Calculated properties

With PBE, we obtain for AlAs in F-43m, #216 (with the lattice vectors of AlP) a mean distance to the nearest neighbour of 2.384 Å and a mean distance from the As site to its 4 nearest neighbours of 2.384 Å.
With PBEsol+SOC, we obtain for TaNbN₂ in P-6m2, #187 (remark: doubtful: it includes the strain energy of another functional's geometry) a formation energy of -1.24 eV/atom.
With PBE, we obtain for α-Ga₂O₃ (external pressure of 2 GPa) a calculated smallest direct gap of 3.010 eV. Experiment gives Ga2O3 (α (corundum), R-3c) at ambient pressure a smallest direct gap of 5.3 eV.
Calculations on Ta₂NbN₃ in Pmm2, #25 with PBEsol yield a density of states within about 0.4 eV of the Fermi level of 0.116 states/eV per atom.
With PBEsol, we obtain for tetragonal perovskite BaTiO₃ (external pressure of 8 GPa) a volume of 12.2 Å³/atom. In the lab, BaTiO3 (P4mm) at ambient pressure shows a volume of 12.85 Å³/atom (diffraction).
Calculations on NaCdBO₃ in C2/c, #15 with HSE06@PBE yield a calculated band gap of 3.80 eV.
Calculations on ZrGeO₄ in I-4m2, #119 ((110) in-plane biaxial strain of +1.5%) with SevenNet-0 (machine-learned potential) yield a volume of 13.2 Å³/atom. In the lab, unstrained ZrGeO4 (I41/a) shows a volume of 10.41 Å³/atom (diffraction).
Calculations on rock-salt ScS in Fm-3m with LAK yield a calculated band gap of 0.00 eV. Measurements on it find a band gap of 0 eV (a metal, no gap).
With PBEsol, we obtain for SiTe₂ in I-42d, #122 (remark: doubtful) an electron effective mass of 0.37 m_e.
With PBEsol, we obtain for ZnCdSn₄O₆ in Cm, #8 a calculated smallest direct gap of 1.384 eV.
Calculations on CoPt₃Ni₄Si₈ in Cm, #8 with r²SCAN+rVV10 yield a volume of 13.0 Å³/atom.
With PBE, we obtain for Pd₂InSb in Pmma, #51 ((010) in-plane biaxial strain of -1%) a longest distance from Sb to its first shell of neighbours of 2.784 Å and a strain normal to the (010) plane of 1.267 %.
With r2SCAN, we obtain for BaLaVO₄ in I4mm, #107 a largest spin moment on one atom of 1.750 μB.
Calculations on Pb2HfTiO6 in Pmm2 with PBE yield a formation energy of -2.45 eV/atom.
Calculations on L21 Ni₂MnSn with TPSS yield a density of states within about 0.2 eV of the Fermi level of 0.618 states/eV per atom, a mean Fermi velocity of 4.654 10⁵ m/s, a spin polarisation near the Fermi level of -26.05 % and a largest spin moment on one atom of 3.584 μB.
With PBEsol, we obtain for α-Ta₂C in P-3m1, #164 ((0001) in-plane biaxial strain of -0.5%) (remark: without LO-TO splitting) a highest zone-center phonon of 673 cm-1.
Calculations on 4H-SiC in P63mc (+2.4% shear strain between [11-20] and [1-100]) with PBE yield an energy relative to the unstrained cell of 3.673 meV/atom and a shear stress of 4.684 GPa.
With Stillinger-Weber (force field), we obtain for HgCd₂STe₂ in P3m1, #156 an elastic constant C44 of 19.68 GPa, a Poisson's ratio (Hill average) of 0.303, a longitudinal speed of sound in a polycrystal of 3.428 km/s, a transverse speed of sound in a polycrystal of 1.823 km/s and an elastic Debye temperature of 193.9 K.
Calculations on TiO₂ in Pbcn, #60 (with the lattice vectors of SnO₂) with PBE (remark: without LO-TO splitting) yield a highest zone-center phonon of 704 cm-1. In the lab, unstrained TiO2 (rutile, P42/mnm) shows a highest zone-centre phonon of 826 cm⁻¹ (B2g, highest Raman-active mode).
With PBEsol+D3(BJ)+U, we obtain for stannite Cu₂ZnGeTe₄ a calculated band gap of 0.00 eV.
Calculations on BaPbSn₂S₄ in C2/m, #12 ((010) in-plane biaxial strain of +1.5%) with PBEsol yield a longest distance from Pb to its first shell of neighbours of 2.983 Å and a strain normal to the (010) plane of -1.027 %.
With PBE, we obtain for RbNaTa₂O₆ in P4/mmm, #123 (remark: doubtful) an electron effective mass of 0.41 m_e.
Calculations on TiB in Pnma (+4.5% shear strain between [100] and [001]) with MACE-MPA-0 (machine-learned potential) yield an energy relative to the unstrained cell of 8.852 meV/atom and a shear stress of 5.997 GPa.
With PBE, we obtain for TiWO₅ in I4mm, #107 (with the lattice vectors of HfWO₅) a mean distance to the nearest neighbour of 1.908 Å and a mean distance from the Ti site to its 5 nearest neighbours of 1.982 Å.
With PBE, we obtain for anatase HfO₂ ((001) in-plane biaxial strain of -1%) a volume of 14.0 Å³/atom. As measured, unstrained HfO2 (P21/c) has a volume of 11.53 Å³/atom (diffraction).
Calculations on NaLaZn₂Cd₂P₄ in Pm, #6 (+3% [010] uniaxial strain) with CHGNet 0.3.0 (machine-learned potential) yield an energy relative to the unstrained cell of 2.582 meV/atom and a uniaxial stress, positive in tension of 1.184 GPa.
With MACE-MPA-0 (machine-learned potential), we obtain for Li₅AgO₂S in P4/mmm, #123 (-1.5% [100] uniaxial strain) an energy relative to the unstrained cell of 0.804 meV/atom and a uniaxial stress, positive in tension of -1.240 GPa.
With PET-OMAD-S (machine-learned potential), we obtain for InGaSb2 in P3m1 a volume of 31.5 Å³/atom.
With PBE, we obtain for Pb4TeSe3 in Pm-3m a lowest optical phonon at the zone centre (negative if imaginary) of -28.37 cm⁻¹.
Calculations on Ge₃Si₃N₈ in P-6, #174 with PET-MAD-S 1.6+D3(BJ) (machine-learned potential) yield a volume of 11.2 Å³/atom.
With PET-MAD-S 1.6 (machine-learned potential), we obtain for α-Zr in P63/mmc an energy relative to the bcc structure of -103.3 meV/atom.
Calculations on NaNO2 in Imm2 (+2% uniaxial strain along [010]) with PBE yield a lowest optical phonon at the zone centre (negative if imaginary) of 120.4 cm⁻¹, a mean electronic relative permittivity of 2.197 and a long-wavelength refractive index (mean over directions) of 1.482. As measured, unstrained NaNO2 (Imm2) has a refractive index of 1.4036 (single crystal, at 1065 nm, middle principal value).